* CsK (P4/mmm, no. 123): GGA-PBEsol (remark: doubtful: the k-mesh, or the interpolation on it, may be too coarse) unit-cell parameter a 5.687 Å, unit-cell parameter c 5.338 Å
* KO₃Br (R3m, no. 160): GGA-PBE unit-cell parameter a 6.049 Å, unit-cell parameter c 8.870 Å, crystal density 2.960 g/cm^3, average nearest-neighbor distance 1.924 Å, separation of the closest pair of atoms 1.685 Å [measured: a = 6.011, c = 8.152 Å, density 3270 kg/m³ (291 K)]
* 1T'-MoTe₂: PBE+D3(BJ) unit-cell parameter a 6.336 Å, unit-cell parameter b 3.468 Å, unit-cell parameter c 13.28 Å, crystal density 8.016 g/cm^3, average nearest-neighbor distance 2.729 Å, angle between the a and c axes of the conventional cell 94.21 deg [measured: a = 6.328, b = 3.477 Å (1T' monoclinic, 300 K, monoclinic setting, neutron powder diffraction, on the paper's own axes), density 7.67 g/cm³ (β, monoclinic)]
* TaRuCo₂ (P4/mmm, no. 123), Pd at the Ru position (Pd_Ru), 12.5% Pd: GGA-PBE unit-cell parameter a 3.748 Å, unit-cell parameter c 3.706 Å, mean distance between the dopant and its 12 nearest neighbours 2.662 Å, volumetric strain based on volume per atom 0.250 %
* ReSTe (I-4m2), Ta substituting for Re, 1 in 8: GGA-PBE unit-cell parameter a 7.194 Å, unit-cell parameter c 10.26 Å, mean distance between the dopant and its 3 nearest neighbours 2.390 Å, volumetric strain based on volume per atom 1.111 %
* ZrSn₃S₈ (R3̄m, no. 166), Se at the S position (Se_S) (next to 3 Sn), 1 in 16: r²SCAN unit-cell parameter a 7.423 Å, unit-cell parameter c 18.13 Å, mean distance between the dopant and its 3 nearest neighbours 2.679 Å, volumetric strain based on volume per atom 0.949 %
* MoSeTe (P3̄m1, no. 164): rev-vdW-DF2 unit-cell parameter a 3.425 Å, unit-cell parameter c 13.60 Å, crystal density 7.272 g/cm^3, average nearest-neighbor distance 2.612 Å, average interlayer distance d 6.801 Å
* B2 MnZn (Pm3̄m, no. 221), Cd at the Zn position (Cd_Zn), 1 in 16: GGA-PBE unit-cell parameter a 3.041 Å, mean distance between the dopant and its 8 nearest neighbours 2.713 Å, volumetric strain based on volume per atom 1.845 %
* Mo₂S₃Se (P6̄m2, no. 187), Fe at the Mo position (Fe_Mo) (site 1 of 3), 1 in 12: PBE+D3(BJ) unit-cell parameter a 3.172 Å, unit-cell parameter c 24.42 Å, mean distance between the dopant and its 6 nearest neighbours 2.370 Å, volumetric strain based on volume per atom -0.620 %
* SnGe (P3m1, no. 156), Sb at the Sn position (Sb_Sn) (site 2 of 3), 1 in 12: GGA-PBEsol unit-cell parameter a 4.337 Å, unit-cell parameter c 10.69 Å, mean distance between the dopant and its 4 nearest neighbours 2.775 Å, volumetric strain based on volume per atom 0.726 %
* In₂AlAs₃ (I4̄m2, no. 119): GGA-PBEsol unit-cell parameter a 4.205 Å, unit-cell parameter c 17.84 Å, crystal density 5.069 g/cm^3, average nearest-neighbor distance 2.552 Å, separation of the closest pair of atoms 2.487 Å
* Ga₄SbAs₃ (P4̄3m, no. 215): GGA-PBE unit-cell parameter a 5.871 Å
* O3-NaScO2 (R-3m), Pb substituting for Sc, 1 in 7: GGA-PBEsol unit-cell parameter a 3.191 Å, unit-cell parameter c 16.34 Å, mean distance between the dopant and its 6 nearest neighbours 2.321 Å, volumetric strain based on volume per atom 3.614 %
* CoAgAl₂ (P4/mmm, no. 123): GGA-PBEsol unit-cell parameter a 2.850 Å, unit-cell parameter c 6.704 Å, crystal density 6.733 g/cm^3, average nearest-neighbor distance 2.540 Å, separation of the closest pair of atoms 2.450 Å
* LiC (Immm, no. 71), under -1.5% of biaxial strain in the (100) plane: GGA-PBE unit-cell parameter a 3.655 Å, unit-cell parameter b 4.757 Å, unit-cell parameter c 5.286 Å [measured: LiC (Immm): a = 3.656, b = 4.834, c = 5.442 Å (single crystal, powder X-ray diffraction, on the paper's own axes)]
* 15R-ZnS, Bi at the S position (Bi_S) (site 4 of 5), 1 in 20: r²SCAN unit-cell parameter a 3.828 Å, unit-cell parameter c 47.41 Å, mean distance between the dopant and its 4 nearest neighbours 2.596 Å, volumetric strain based on volume per atom 2.438 %
* InF₃ (R3̄c, no. 167): GGA-PBEsol unit-cell parameter a 5.406 Å, unit-cell parameter c 14.48 Å, crystal density 4.670 g/cm^3, average nearest-neighbor distance 2.080 Å, separation of the closest pair of atoms 2.080 Å [measured: a = 5.419, c = 14.43 Å (VF3 type), density 4.39 g/cm³ (hexagonal, 298 K)]
* Sc₂GeSb₂Se₇ (P3̄m1, no. 164), I at the Se position (I_Se) (next to 6 Sb), 4.76% I: rev-vdW-DF2 unit-cell parameter a 3.972 Å, unit-cell parameter c 22.53 Å, mean distance between the dopant and its 6 nearest neighbours 3.214 Å, volumetric strain based on volume per atom 1.359 %
* Pb₄SSe₂Te (Pmmm, no. 47), Br at the S position (Br_S), 1 in 4: r²SCAN unit-cell parameter a 4.429 Å, unit-cell parameter b 6.282 Å, unit-cell parameter c 8.794 Å, mean distance between the dopant and its 6 nearest neighbours 3.230 Å, volumetric strain based on volume per atom 1.506 %
* Sn₂S₃Te (Ima2, no. 46), Ti at the Sn position (Ti_Sn) (next to 4 S and 2 Te), 1 in 8: GGA-PBE unit-cell parameter a 7.650 Å, unit-cell parameter c 7.555 Å, mean distance between the dopant and its 6 nearest neighbours 2.582 Å, volumetric strain based on volume per atom -1.615 %
* Sc3In2N5 (I4/mmm): GGA-PBE unit-cell parameter a 3.244 Å, unit-cell parameter c 23.15 Å, crystal density 5.924 g/cm^3, average nearest-neighbor distance 2.260 Å, separation of the closest pair of atoms 2.209 Å
* B1 ScN: GGA-PBE unit-cell parameter a 4.511 Å [measured: a = 4.505 Å (NaCl type)]
* MnO₂ (P4₂nm, no. 102), Cl at the O position (Cl_O), 1 in 24: GGA-PBE unit-cell parameter a 4.498 Å, unit-cell parameter c 2.893 Å, mean distance between the dopant and its 3 nearest neighbours 2.191 Å, volumetric strain based on volume per atom 3.493 %
* Ga2PAs (Cm), Sn substituting for Ga (site 5 of 6), 8.33% Sn: r²SCAN unit-cell parameter a 13.07 Å, unit-cell parameter b 4.015 Å, unit-cell parameter c 11.14 Å, mean distance between the dopant and its 4 nearest neighbours 2.578 Å, volumetric strain based on volume per atom 3.062 %